Simulation summary

In the lab, unstrained ZrO2 (phase not stated) shows a refractive index of 2.2 (at 633 nm).
Q: What does HSE06+BSE give for orthorhombic ZrO2 (Pca21) (+1.2% shear strain between [001] and [010])?
A: The index of refraction n at a wavelength of 589 nm accounting for electron-hole attraction is 2.345.

Q: What does HSE06 give for hexagonal Ti4SiC2As (P-6m2)?
A: The density of states within about 0.2 eV of the Fermi energy is 0.285 states/eV per atom.

Task: estimate the PBEsol result for monoclinic Ag2HgGeTe3S (Cm).
Answer: formation energy -0.09 eV atom⁻¹

Experimentally, WP2 (Cmc21) has a highest zone-centre phonon of 550 cm⁻¹ (single crystal, Raman scattering).
Task: estimate the r²SCAN result for WP2 (Cmc21) (remark: without LO-TO splitting).
Answer: ω_max(Γ) 545 cm-1

Q: What does PBEsol give for trigonal TaWSiC3 (P3m1)?
A: The bulk modulus is 232 GPa.

Q: What does PET-OMAD-S (machine-learned potential) give for CaInP (P3m1)?
A: The single-crystal elastic constant C44 is 17.85 GPa, the Hill-averaged Poisson ratio is 0.263, the polycrystalline longitudinal sound velocity is 4.092 km/s, the isotropic aggregate VS is 2.321 km/s and the Debye temperature derived from elastic moduli is 262.4 K.

Q: What does PBEsol give for orthorhombic CaLaMg4 (Imm2) (on the lattice of CaLaIn4)?
A: The wavenumber of the lowest-lying optical phonon at the Brillouin zone centre (negative if imaginary) is 60.77 cm-1.

Q: What does PET-OMAD-S (machine-learned potential) give for Ba2MgCd3Ge4 (C222) (remark: without LO-TO splitting)?
A: The ω_max(Γ) is 234 cm-1.

Measurements on unstrained Li (Im-3m) find a volume of 21.63 Å³/atom (293 K, diffraction).
Q: What does OFR2 give for bcc Li (-1.2% uniaxial strain along [001])?
A: The average volume per atom is 19.7 Å³/atom.

Task: estimate the PET-OMAD-S (machine-learned potential) result for NbAuAl (I4mm).
Answer: wavenumber of the lowest-lying optical phonon at the Brillouin zone centre (negative if imaginary) 105.8 cm-1

Task: estimate the HSE06 result for Zn5S4Te (P3m1) (-2% uniaxial strain along [1-100]) (remark: without LO-TO splitting).
Answer: ω_max(Γ) 341 cm-1

Experimentally, unstrained SrPt5 (P6/mmm) has a volume of 18.35 Å³/atom (diffraction).
Task: estimate the r²SCAN result for CaCu5-type SrPt5 (+1.2% biaxial strain in the (10-10) plane).
Answer: average volume per atom 18.9 Å³/atom

Task: estimate the PBEsol0 result for rhombohedral Na4AgCl5 (R-3m) (remark: without LO-TO splitting).
Answer: ω_max(Γ) 253 cm-1

Task: estimate the PBEsol+SOC result for tetragonal VNi2Zn (P4/mmm) (on the lattice of VRu2Zn).
Answer: density of states within about 0.2 eV of the Fermi energy 1.138 states/eV per atom, maximum local spin moment 0.945 μB and largest absolute orbital contribution to an atom's magnetic moment 0.018 μB

Task: estimate the PBEsol result for monoclinic CuInAg (P21/m) (on the lattice of CuInSn).
Answer: mean nearest-neighbour distance 2.666 angstrom and ⟨d⟩ from the Ag site to its 5 NNs 2.763 angstrom

Task: estimate the BLYP result for orthorhombic La2ZnIn (Pmm2).
Answer: density of states within about 0.2 eV of the Fermi energy 0.926 states/eV per atom and average band velocity magnitude at EF 2.419 10⁵ m/s

Task: estimate the r²SCAN result for tetragonal Zr2InAl (P4/mmm) (remark: without LO-TO splitting).
Answer: ω_max(Γ) 306 cm-1

Task: estimate the MS-PBEl result for tetragonal TiSiO4 (I-4m2) (remark: doubtful).
Answer: average electron effective mass 1.16 mₑ

Task: estimate the SCAN result for tetragonal AgCuGa2 (I-4m2).
Answer: density of states within about 0.2 eV of the Fermi energy 0.329 states/eV per atom and average band velocity magnitude at EF 10.67 10⁵ m/s

Q: What does r²SCAN give for VMnAl2 (F-43m) (-2% uniaxial strain along [110]) (remark: doubtful)?
A: The calculated Eg is 0.32 eV.

Task: estimate the M06-SX result for MgPt3S8 (R-3m).
Answer: calculated Eg 0.00 eV

Task: estimate the PET-MAD-S 1.6 (machine-learned potential) result for cubic IrPdCuGa (F-43m).
Answer: formation energy -0.37 eV atom⁻¹

Task: estimate the WC result for ErPtBi (F-43m) (+1% biaxial strain in the (001) plane) (remark: doubtful: the run may have ended in a false, metastable or unconverged electronic or spin state).
Answer: magnetic moment per atom 0.89 μ_B/atom

Q: What does PBEsol give for antiperovskite La3AlC?
A: The formation energy is -0.17 eV atom⁻¹.